Computed values

- cubic Y₂O₃ (space group Ia3̄): GGA-PBEsol volume 14.6 Å3/atom [observed: volume 14.91 Å³/atom (diffraction)]
- In₂GaAlSe₆ (space group P6̄m2): SevenNet-0 (machine-learned potential) lowest zone-center optical phonon frequency (negative if imaginary) -77.03 1/cm
- Pb2STe (space group Pm): DFT-LDA me* 0.58 m0
- GaAl₃N₄ (space group P3m1), +1.6% [0001] uniaxial strain, lateral dimensions fixed: DFT-LDA average nearest-neighbor distance ⟨dNN⟩ 1.899 Å, minimum distance from Al to its nearest neighbors 1.892 Å, longest Al bond length in the first coordination shell 1.906 Å
- ZrS₂, ultrathin sheet, -1% in-plane biaxial strain: PBE0@PBE electron affinity 4.57 eV
- ScZr₃Al₁₂ (space group P4mm): MACE-MPA-0 (machine-learned potential) lowest zone-center optical phonon frequency (negative if imaginary) 76.73 1/cm
- CaTiO3 (space group R-3): GGA-PBEsol crystal density 3.767 g/cm3, average nearest-neighbor distance ⟨dNN⟩ 1.960 Å, a 5.273 Å, cell length c 14.93 Å, Ca-site bond length averaged over the 6 nearest neighbours 2.339 Å [observed: CaTiO3 (perovskite, orthorhombic (Pcmn), Pnma): density 4.0439 g/cm³ (298 K, X-ray diffraction)]
- MoSe₂, ultrathin sheet: r²SCAN electron affinity 4.06 eV
- HfTiO4 (space group I-4m2), +2% uniaxial strain along [001]: RPBE lowest zone-center optical phonon frequency (negative if imaginary) -167.0 1/cm
- WC (space group Fm-3m), -0.5% biaxial strain in the (110) plane: GGA-PBEsol crystal density 15.94 g/cm3, average nearest-neighbor distance ⟨dNN⟩ 2.162 Å, minimum distance from W to its nearest neighbors 2.162 Å, longest W bond length in the first coordination shell 2.172 Å, lattice strain Δd/d0 of the (110) planes 0.469 % [observed: unstrained WC (P-6m2): density 15.5 g/cm³ (ceramic, typical value)]
- Pb₂GaNbO₆ (space group P4/mmm): GGA-PBEsol volume 12.9 Å3/atom
- delta-TiN: GGA-PBE volume 9.7 Å3/atom [observed: volume 9.51 Å³/atom (diffraction)]
- W₂Mo₂S₅Se₃, ultrathin sheet, uniaxial strain εyy = +3.6%, y in-plane and ⊥ shortest lattice vector: DFT-LDA (remark: doubtful) electron affinity 4.22 eV
- defect chalcopyrite CdGa2Te4 (space group I-4): r²SCAN hole effective mass (harmonic mean over directions) 0.263 m0
- MnFeCoNi (space group Pmm2), -0.8% strain applied along the [100] axis: GGA-PBEsol a 2.455 Å, unit-cell parameter b 3.472 Å, cell length c 4.931 Å, crystal density 9.025 g/cm3, average nearest-neighbor distance ⟨dNN⟩ 2.438 Å, minimum distance from Fe to its nearest neighbors 2.425 Å
- CsCl-type CuZr, (111) biaxial strain, ε = -1.5%: LDA (VWN) magnetic moment 0.00 Bohr magnetons per atom